DFT results

compound	symmetry	theory	static permittivity	lab value
rhombohedral TiBaO3	-	r²SCAN	38.9	static permittivity 500 (trigonal, 173 to 203 K, approximate, below 1e8 Hz)
YCaLiN2	P3m1, #156	r2SCAN+rVV10	22.0	-
Mg2OsC6N6	Immm, #71	r2SCAN+rVV10	3.6	-
TiNa2O2S	C2/c, #15	HSE06	11.4	-
fergusonite NbLuO4	-	HSE06	19.9	static permittivity 17.4 (ceramic, microwave frequency (GHz))
perovskite KMgF3	Pm-3m	r2SCAN+rVV10	5.9	static permittivity 5.39 (single crystal, infrared reflectivity at room temperature)
ZnTl2F4	I4/mmm, #139	r²SCAN	34.4	-
Cd2B2O5	P-1, #2	r²SCAN	9.0	-
V2UO8	Pnma, #62	r2SCAN+rVV10	12.3	-
MoO3·H2O	Cc	r2SCAN+rVV10	10.7	-
ThNI	P4/nmm	r2SCAN+rVV10	16.7	-
LiMgSCl	Pmc21	r²SCAN	5.5	-
HfSrS3	Pnma, #62	r2SCAN+rVV10	20.1	-
orthorhombic NaClO4	Cmcm, #63	r²SCAN	4.9	static permittivity 5.4 (293 K)
SnBi2Tl2O6	P-3, #147	r2SCAN+rVV10	22.1	-
CsYS2O6	Pa-3, #205	r²SCAN	9.2	-
CsBi2ClF6	Amm2	r2SCAN+rVV10	54.0	-
Ti3Bi2Ca3O12	Ia-3d, #230	r²SCAN	20.0	-
NaAuBr4	I4/mcm	r2SCAN+rVV10	8.3	-
HfBeF6	P1, #1	r²SCAN	7.5	-
HgSiF6	R-3	r²SCAN	6.8	-
Ga2BaSiS6	P1, #1	r2SCAN+rVV10	11.5	-
MgYNaSb2	P3m1, #156	r2SCAN+rVV10	20.5	-
Mg2SrCl6	P-31m, #162	r2SCAN+rVV10	6.8	-